Calculated properties

InAlPBi (P3m1) was studied in AM05, where its E_form equals 0.02 eV atom⁻¹.
Li2Si3O7 (Pbcm) (+0.8% uniaxial strain along [100]) was studied in rigid-ion Morse (force field), where its average volume per atom equals 12.3 Å^3/atom. In the lab, unstrained Li2Si3O7 (Pbcm) shows a volume of 11.95 Å³/atom (298 K, diffraction).
Bi₂CdS₄ (C2/m) was studied in r²SCAN, where its computed band gap E_g equals 1.72 eV.
Within BEEF-vdW, Au₃Ti₂ (Cmcm) is found to have a DOS within ~0.2 eV of E_F of 0.656 states/eV per atom, a spin polarization near E_F of 27.54 % and a highest spin magnetic moment among all atomic sites of 0.669 μ_B.
Within PET-OMat-S (machine-learned potential), Ni₃IrGe₂Si₂ (Pm) (+2.4% uniaxial strain along [001], other dimensions held) is found to have an elastic strain energy of 4.814 meV/atom and a longitudinal stress in uniaxial tension (+) or compression (−) of 4.567 GPa.
WRh₂MnO₈ (Cmmm) was studied in r²SCAN, where its average volume per atom equals 10.5 Å^3/atom.
Cd₂MgSSe₂ (Cmc2₁) was studied in PBEsol, where its reciprocal of the direction-averaged inverse hole effective mass equals 0.381 mₑ.
GaPd₉Sc₂ (P4/mmm) was studied in HISS, where its computed band gap E_g equals 0.00 eV.